DFT results

1. rock-salt ScN in No. 225: PBE lattice constant a 4.511 Å, density 4.266 g/cm³, mean distance to the nearest neighbour 2.256 Å [experimental value: a = 4.5 Å (diffraction), density 4.21 g/cm³ (B1)]
2. CoPt2Cu in P-6m2: EAM (force field) lowest optical phonon at the zone centre (negative if imaginary) 48.28 cm⁻¹
3. Cr4CN3 in Cmmm: SevenNet-0 (machine-learned potential) (remark: doubtful: it relaxed to a cell whose proportions differ from the given one's by over 8%) lowest optical phonon at the zone centre (negative if imaginary) -209.7 cm⁻¹
4. NiAs-type MnSe in P63/mmc: PBE lattice constant a 3.784 Å, lattice constant c 6.156 Å, density 5.826 g/cm³, mean distance to the nearest neighbour 2.672 Å, shortest distance from Se to its first shell of neighbours 2.672 Å, longest distance from Se to its first shell of neighbours 2.672 Å [experimental value: a = 3.87, c = 6.3 Å (NiAs type, powder, 4.2 K, neutron diffraction); MnSe (Fm-3m): density 5.55 g/cm³ (288 K)]
5. Zn2MgCd3O6 in No. 157, uniaxially strained by +1% along [11-20]: r2SCAN volume 14.0 Å³/atom
6. In3HfN4 in No. 221: WC volume 13.0 Å³/atom
7. AlAs, [110], [001] shear strain component = +2.25%: HSE06@PBE calculated band gap 1.99 eV [experimental value: unstrained AlAs (F-43m): band gap 2.16 eV (approximate)]
8. Ni2FeCr in No. 47, +0.8% isotropic strain within the (001) plane: MEAM (force field) energy relative to the unstrained cell 1.333 meV/atom, mean in-plane stress, positive in tension 2.306 GPa
9. Sn in Pm-3m: LDA (remark: doubtful) volume 27.1 Å³/atom [experimental value: Sn (I41/amd): volume 27.06 Å³/atom (298 K, diffraction)]
10. InS in No. 225, in the InSe lattice: PBEsol (remark: without LO-TO splitting) highest zone-center phonon 65 cm-1 [experimental value: unstrained InS (Pnnm): highest zone-centre phonon 317.6 cm⁻¹ (single crystal, 300 K, Raman scattering)]
11. B2 NiAl in Pm-3m, at 1.5 GPa: LDA volume 11.3 Å³/atom [experimental value: NiAl (Pm-3m) at ambient pressure: volume 11.96 Å³/atom (diffraction)]
12. kawazulite (Bi2SeTe2): rev-vdW-DF2 volume 32.8 Å³/atom